DFT results

When MnPd$_5$As [P4/mmm, tetragonal] (up-up-down spin configuration) is calculated with r²SCAN (remark: doubtful), the energy relative to the parallel start is 56.22 meV per Mn atom.
When sodium nickelate (NaNiO$_2$) [P2/c, monoclinic] is calculated with HSE06, the largest spin moment on one atom is 0.886 μB. Experimentally, NaNiO2 (monoclinic Jahn-Teller distorted layered structure, C2/m) has an ordered moment of 1 μB (powder, for Ni, neutron diffraction).
We ran r²SCAN on BaYCuNiO$_5$ [P4mm, tetragonal] and found that its density of states within about 0.2 eV of the Fermi level is 0.412 states/eV per atom.
When Ru$_2$NiAl [P4/mmm, tetragonal] is calculated with optPBE-vdW, the elastic Debye temperature is 482.5 K.
We ran HSE06 on CoNi$_2$Ga [P4/mmm, tetragonal] and found that its calculated band gap is 0.00 eV.
We ran B1WC on Pb$_2$HgZnSe$_4$ [Pm, monoclinic] and found that its calculated smallest direct gap is 2.092 eV.
When CrIr$_3$Rh$_2$ [Amm2, orthorhombic] is calculated with optB88-vdW, the density of states within about 0.2 eV of the Fermi level is 1.033 states/eV per atom.
We ran rev-vdW-DF2 on Sr$_2$NiO$_2$Br$_2$ [I4/mmm, tetragonal] (ferromagnetic order) and found that its volume is 19.6 Å³/atom.